formula; symmetry; system; functional; remark; result; experiment
pristine W(110); -; one impact of a neutral 25 eV Cl atom, incident along the normal, on a line that passes 0.87 Å from W at the top and 0.84 Å from W 2.1 Å below the top, slab at 0 K; r2SCAN molecular dynamics; "not checked against measurements; one trajectory, not a mean"; number of the slab's bonds left broken 0.00; -
amorphous multicomponent oxide with In, Ga and Zn cations in a mole ratio of 4:2:3; -; "O atom (bonded to 1 In and 2 Zn; to 2 In and 2 Zn without the defect; 2.80 Å from the defect) at an O vacancy holding one H (charge -1; as H on metal; the missing O was bonded to 1 In, 1 Ga and 1 Zn; nearest metals Zn at 1.8 Å, In at 1.8 Å, In at 2.8 Å, In at 2.9 Å and Ga at 3.1 Å)"; LAK on r2SCAN geometries; "such values missed their lab check; a learned potential made the glass; metals trap two of the electrons, and in HSE06 such forms are almost never as stable as charge +1"; quadrupole coupling C_Q of ¹⁷O -2.38 MHz; -
interstitial O in amorphous Ga-Zn oxide (Ga:Zn = 2:1); -; at a site where it rests at charge 0 as a peroxide ion, with O bonded to Ga at 2.04 Å, Ga at 2.21 Å, and O bonded to Zn at 1.94 Å, Ga at 2.03 Å; DFT (r2SCAN); "a learned potential made the glass; not checked against measurements, and a related check on crystals missed; one site in one model"; transition level above valence band (0/-2) 0.61 eV; -
a Ga dangling bond (backed by three N) with Si in place of the Ga near the interface of SiO2 on the polar faces of GaN; -; 0.7 Å into the GaN from interface 1, the Ga face, (0001), of GaN against SiO2; HISS; "one site in one model; a hybrid's energy for a metal is a doubtful reference; not checked against measurements"; passivation reaction energy (negative if exothermic) exchanging atoms with Si and α-Ga (Fermi level at mid-gap of GaN) -0.44 eV; -
cubic diamond (carbon); -; Pt_C center, q = -1, 2S = 3, no scattering by free electrons or holes; r2SCAN + T-matrix and Boltzmann transport; "this method missed its lab check on dopants that give free carriers; leaves out scattering by the defect's spin or reorientation"; "lattice thermal conductivity at 300 K (1e17 defects/cm³) 2310 W/(m K); lattice thermal conductivity at 300 K (1e18 defects/cm³) 2150 W/(m K); lattice thermal conductivity at 300 K (1e19 defects/cm³) 1430 W/(m K); lattice thermal conductivity at 300 K (1e20 defects/cm³) 438 W/(m K)"; -
first intermediate in the aqueous cleavage of the Si-Si bond of Si(GeH3)(SiH3)(OH)-SiH3 (a cluster model of SiGe) by HF2⁻; -; "3 further explicit waters, etchant at 1 mol/L, associative path; at this point: adduct"; ωB97M-V/SMD//B3LYP-D4; -; "Si-Si Wiberg bond order (bond to the leaving group) 0.93; intrinsic atomic orbital charge on the central Si 0.82 e; intrinsic atomic orbital charge on the leaving Si 0.31 e; Si-F Wiberg bond order (new bond) 0.36"; -
Ir adatom on Ti(0001); -; -; DFT (PBEsol); "the same calculation in r2SCAN+rVV10 missed its lab check on barriers; the program warned about an electronic state"; hopping diffusion barrier in the easiest direction 0.330 eV; -
bare Mo(110) surface; -; "surface Mo atom (bonded to 10 Mo, and to I of the adsorbate; level with the adsorbate-free surface's top heavy atom; one of 6 alike) beside reacted SiH2I2 (split into Si (on Mo), 2 × H (on Mo) and 2 × I (on Mo)), adsorbed at a surface density of 0.89 × 10¹⁴ per cm²"; PBEsol ΔSCF on r2SCAN+rVV10 geometries; "its lab check passed, but had no case like this; other products may be lower"; "core-level Mo 3d5/2 binding energy (from the Fermi level, calibrated to one measured line) 227.64 eV; core-level Mo 3d5/2 binding-energy shift (relative to the substrate's own line) -0.26 eV"; -
ordered Hf0.5Zr0.5O2; Pc; O_i center, polar orthorhombic phase, Hf and Zr in alternate (001) planes, charge -1, spin 1/2, about C1 symmetry, nucleus: O with 1 O at 2.00 Å, 2 Zr at 2.07 to 2.09 Å and 1 Hf at 2.33 Å, part of the defect, 2.0 Å from the atom with the most spin; r2SCAN on HSE06 geometries; "this charge is never the stable one; in a test radical the isotropic part was over 25% off the all-electron value"; "isotropic ¹⁷O hyperfine coupling a -98.6 MHz; axial ¹⁷O hyperfine coupling b (A∥ = a + 2b) -61.3 MHz"; -
the reaction SiCl2F2* → SiCl2F* + F* on Si-terminated Mo3Si(110); -; -; harmonic transition-state theory on RPBE//rev-vdW-DF2; DFT didn't follow the whole path; "log10 of the backward rate constant in s⁻¹ (300 °C, per site at unit coverages) 1.9; log10 of the reaction probability per collision from the gas (300 °C) -12.0"; -
2-atom Rh cluster on bare Si0.5Ge0.5(100), with buckled dimers (p(2×2)); -; most stable isomer identified, with any surface reaction; HSE06+D3(BJ)//r2SCAN+rVV10; "the same calculation in r2SCAN+rVV10 missed its lab check; an atom lies within the surface; it reacts with the surface, and a lower structure may well be missing; the program warned about an electronic state"; binding energy per atom against free atoms (positive if bound) 4.77 eV; -
amorphous multicomponent oxide with In, Ga and Zn cations in a mole ratio of 2:1:1; -; "In atom (neighbours O at 2.05, 2.07, 2.19, 2.19 and 2.35 Å; nearest metal In at 3.21 Å; 2.08 Å from the defect) at an O vacancy (charge +2; the missing O was bonded to 1 In and 2 Ga; nearest metals In at 2.1 Å, Ga at 2.6 Å, Ga at 2.7 Å, Zn at 3.2 Å and In at 3.3 Å)"; HSE06 on r2SCAN geometries; "such values missed their lab check, which had only other elements; a learned potential made the glass"; "quadrupole coupling C_Q of ¹¹⁵In -379 MHz; field-gradient asymmetry η 0.88"; -
bare Cu(111) vs. AlN(0001), surface Al atoms ¾ NH2-capped and ¼ NH3-capped; -; initial uptake of methoxo(methyl)bis(methylcyclopentadienyl)hafnium with no inhibitor, at 10 Pa precursor; transition-state theory on rev-vdW-DF2//r2SCAN+rVV10 (no better than guessing on published processes); "this method missed its lab check on sticking probabilities; first steps on ideal surfaces, not a film's selectivity; the limits are for a further step that takes 1 s or no time; this approach missed its lab check on selectivity; uptake on AlN is rough; uptake on Cu(111) may be too high"; "lower limit of log10 of the uptake rate on Cu(111) over that on AlN (150 °C) 11.7; lower limit of log10 of the uptake rate on Cu(111) over that on AlN (250 °C) 9.3; lower limit of log10 of the uptake rate on Cu(111) over that on AlN (350 °C) 7.8; upper limit of log10 of the uptake rate on Cu(111) over that on AlN (150 °C) 19.9; upper limit of log10 of the uptake rate on Cu(111) over that on AlN (250 °C) 16.0; upper limit of log10 of the uptake rate on Cu(111) over that on AlN (350 °C) 13.4"; -
CO2 adsorbed on O-precovered Ru(0001) with 9.8 O atoms per nm²; -; surface cell area 1.02 nm²; optB88-vdW//rev-vdW-DF2; "the same calculation in rev-vdW-DF2 missed its lab check on clean surfaces; it binds differently on the clean surface"; change in adsorption energy from the clean surface (positive if weaker) 0.17 eV; -
low-density a-InGaZnO4 (ρ = 4.75 g/cm³); -; Zn atom (bonded to 4 O at 1.94 to 2.12 Å), undefected host, quenched structure no. 5; DFT (r2SCAN); "such values missed their lab check; a learned potential made the glass"; "quadrupole coupling C_Q of ⁶⁷Zn 23.9 MHz; field-gradient asymmetry η 0.47"; -
amorphous multicomponent oxide with In, Ga and Zn cations in a mole ratio of 3:1:2; -; Ga atom (bonded to 5 O at 1.88 to 2.09 Å), undefected host, quenched structure no. 1; LAK on r2SCAN geometries; "such values missed their lab check; a learned potential made the glass"; quadrupole coupling C_Q of ⁷¹Ga -18.7 MHz; -
Mo(C6H6)(CO) + CO dissociation channel of the isolated Mo(C6H6)(CO)2 molecule; -; -; r2SCAN-D4//ωB97X-D3(BJ); not checked against measurements; bond dissociation energy at 0 K 2.37 eV; -
D023 Al3Zr; I4/mmm; D023 structure; hybrid DFT (HSE06); not checked against measurements; "product ρλ of resistivity and mean free path (constant mean free path, along a) 16.3 ×10⁻¹⁶ Ω m²; product ρλ of resistivity and mean free path (constant mean free path, along c) 31.2 ×10⁻¹⁶ Ω m²; product ρλ of resistivity and mean free path (constant mean free path, averaged over directions) 19.4 ×10⁻¹⁶ Ω m²"; -
HBr adsorbed on amorphous HfO2 with 6.7 F per nm²; -; coverage 0.84 per nm², intact; RPBE-D3//r2SCAN+rVV10; "not checked against measurements; one small patch, and a learned potential made the glass; the surface is metastable, as it has a lower form; at best metastable, as a reacted form is lower in r2SCAN+rVV10; a bond of the surface opens"; adsorption energy (negative if bound) -0.45 eV; -
diamond cubic Si; Fd-3m; Be on Si's site, net spin 0 μB at charge 0 and 1 μB at charge -1; DD-r2SCAN; "the spin is unsure; other motions may carry the capture; depends on the cell's size; such barriers missed their lab check, and real ones can be far lower"; Marcus capture barrier (hole capture at charge -1) 0.20 eV; -
unsupported (-201) thin film of β-phase (C2/m) Ga2O3 with a thickness of 6 cation layers; -; Miller indices referred to a 12.2 × 3.0 × 5.8 Å cell, 2×1 surface cell, 4 HF adsorbed per 45 Å² cell on each surface; r2SCAN+rVV10; not checked against measurements; "effective coordination number in cation layer 1 (counted from the surface, mean of both faces) 5.6; effective coordination number in cation layer 2 (counted from the surface, mean of both faces) 4.9; effective coordination number in cation layer 3 (counted from the surface, mean of both faces) 4.9"; -
the gas-phase reaction HfI4 + Si(OOH)(OSiH3)3 → Hf(OOSi(OSiH3)3)I3 + HI; -; "second reactant: a molecular model of a hydroperoxide; surface modeled: silica"; transition-state theory with Eckart tunneling on ωB97M-V//ωB97X-D3(BJ); "not checked against measurements; another of the model's groups binds in the highest saddle, which may lie too low; overstated, as the saddle lies below the reactants"; "log10 of the reaction probability per collision (100 °C, high-pressure limit) -3.6; log10 of the reaction probability per collision (200 °C, high-pressure limit) -4.4; log10 of the reaction probability per collision (300 °C, high-pressure limit) -4.9; log10 of the reaction probability per collision (400 °C, high-pressure limit) -5.2"; -
gas-phase reaction TiCl4 → TiCl3 + Cl; -; -; ωB97M-V//PBE0-D3(BJ); -; reaction enthalpy at 298 K 351.7 kJ/mol; -
orthorhombic iridium monosilicide; -; -; rev-vdW-DF2; has imaginary modes; formation energy -0.6 eV/atom; formation enthalpy = -128.8 kJ/mol, or -0.6675 eV/atom (powder, high-temperature direct synthesis calorimetry)
amorphous MoO3 with 4.1 OH per nm² (a model of molybdenum's native oxide); -; reaction O-H* + SiMe3(NMe2) → O-SiMe3* + HNMe2 (SiMe3(NMe2) = (dimethylamino)trimethylsilane), 1.46 nm² cell, gas at 10 Pa; transition-state theory on optB88-vdW//r2SCAN+rVV10; "r2SCAN+rVV10 missed its lab check on sticking probabilities; a lower, reacted state exists; from a constrained structure, not a true saddle; one patch of a glass that a learned potential made; with estimated vibrations"; log10 of the reaction probability per collision (250 °C) -1.9; -
isolated system of one neutral indium atom and one neutral lutetium atom; -; in the lowest electronic state located; scalar-relativistic r2SCAN; -; highest occupied orbital energy (2.6 Å apart) -4.08 eV; -
gas-phase oxidative addition of NH3 to MoI4 to form MoH(NH2)I4; -; -; CCSD(T)//ωB97X-D3(BJ); the same calculation in ωB97M-V missed its lab check on transition metals' reaction enthalpies; reaction enthalpy at 298 K 76.2 kJ/mol; -
the gas-phase dissociation SiFBr2⁻ → SiFBr⁻ + Br; -; -; ωB97M-V//ωB97X-D3(BJ); not checked against measurements; dissociation energy at 0 K 4.12 eV; -
Ti2AlC; P63/mmc; H_i center, another low-energy site, H coordinated by 3 Ti, 3 Al and 1 C, 2.07 Å from the nearest ideal Ti lattice site; DFT (r2SCAN); -; "vibrational energy ħω of H in the fixed host (lowest of three modes) 91 meV; vibrational energy ħω of H in the fixed host (middle of three modes) 91 meV; vibrational energy ħω of H in the fixed host (highest of three modes) 123 meV"; -
NO adsorbed on Ir(111) precovered with 1.9 (MeCp) per nm²; -; 1.61 nm² cell; rev-vdW-DF2; -; "shortest bond from adsorbate N to surface Ir 2.06 Å; N-O bond length within the adsorbate 1.24 Å"; -
cobalt disilicide; Fm-3m; Cr_Si center; LAK + defect scattering theory; not checked against measurements; residual resistivity in the dilute limit 13.8 μΩ cm per at.%; -
KAu4Sn6; Fddd; r2SCAN structure, axes a < b < c; r2SCAN with spin–orbit coupling; -; "ballistic conductance per area (across the (001) plane) 0.149 ×10¹⁵ S/m²; ballistic conductance per area (across the (100) plane) 0.298 ×10¹⁵ S/m²; ballistic conductance per area (across the (010) plane) 0.299 ×10¹⁵ S/m²; ballistic conductance per area (across the (110) plane) 0.304 ×10¹⁵ S/m²; ballistic conductance per area (across the (101) plane) 0.287 ×10¹⁵ S/m²; ballistic conductance per area (across the (011) plane) 0.287 ×10¹⁵ S/m²"; -